{"compound": "CsHgAlF6", "space_group": "No. 149", "method": "OFR2", "atomic volume [Å3/atom]": 18.7}
{"compound": "Fe2S3N", "space_group": "No. 12", "system": "ordered C2/m structure with 50% unlike-atom pairs", "method": "r²SCAN", "atomic volume [Å3/atom]": 11.9}
{"compound": "NpAl3", "space_group": "No. 221", "system": "+1.5% axial strain in the [110] direction", "method": "HSE06", "remark": "not the ground state", "atomic volume [Å3/atom]": 19.8}
{"compound": "Hf4AuHgC2", "space_group": "No. 187", "method": "r²SCAN", "atomic volume [Å3/atom]": 16.7}
{"compound": "ordered Cd0.5Zn0.5S", "space_group": "No. 33", "method": "PBEsol", "atomic volume [Å3/atom]": 21.8}
{"compound": "Ruddlesden–Popper Sr3Ti2O7", "space_group": "No. 139", "system": "(100) biaxial strain, ε = -0.75%", "method": "r²SCAN", "atomic volume [Å3/atom]": 12.8, "lab value": "unstrained Sr3Ti2O7 (I4/mmm): volume 12.92 Å³/atom (diffraction)"}
{"compound": "Hg4STe3", "space_group": "P-43m", "system": "+0.75% biaxial strain in the (001) plane", "method": "SevenNet-l3i5+D3(BJ) (machine-learned potential)", "atomic volume [Å3/atom]": 32.9}
{"compound": "C6H16Cu2N2O12", "space_group": "No. 2", "system": "pressurized to 1.5 GPa", "method": "r2SCAN+rVV10", "atomic volume [Å3/atom]": 8.2, "lab value": "C6H16Cu2N2O12 (P-1) at ambient pressure: volume 9.22 Å³/atom (293 K, diffraction)"}
{"compound": "Nb3TeI7", "space_group": "No. 156", "system": "-0.8% axial strain in the [11-20] direction", "method": "r2SCAN+D3(BJ)", "atomic volume [Å3/atom]": 32.0}
{"compound": "Pb2CuWO6", "space_group": "No. 12", "method": "r²SCAN", "atomic volume [Å3/atom]": 13.0}
{"compound": "Ca2AgGe2", "space_group": "C2/m", "method": "r²SCAN", "atomic volume [Å3/atom]": 22.9}
{"compound": "HfTa2Pt2S10", "space_group": "No. 12", "method": "rev-vdW-DF2", "atomic volume [Å3/atom]": 19.9}
{"compound": "theta-Al2Cu", "space_group": "No. 140", "system": "(100) biaxial strain, ε = +1.2%", "method": "SevenNet-0 (machine-learned potential)", "atomic volume [Å3/atom]": 14.9, "lab value": "unstrained Al2Cu (I4/mcm): volume 14.96 Å³/atom (diffraction)"}
{"compound": "Cd2HgSe3", "space_group": "No. 156", "method": "Stillinger-Weber (force field)", "atomic volume [Å3/atom]": 27.8}
{"compound": "SnBr2I2", "space_group": "No. 15", "system": "pressurized to 0.5 GPa", "method": "rev-vdW-DF2", "atomic volume [Å3/atom]": 38.1}
{"compound": "C7H7NO3S", "space_group": "No. 2", "system": "pressurized to 6 GPa", "method": "PET-MAD-S 1.6+D3(BJ) (machine-learned potential)", "atomic volume [Å3/atom]": 7.9, "lab value": "C7H7NO3S (P-1) at ambient pressure: volume 10.10 Å³/atom (120 K, diffraction)"}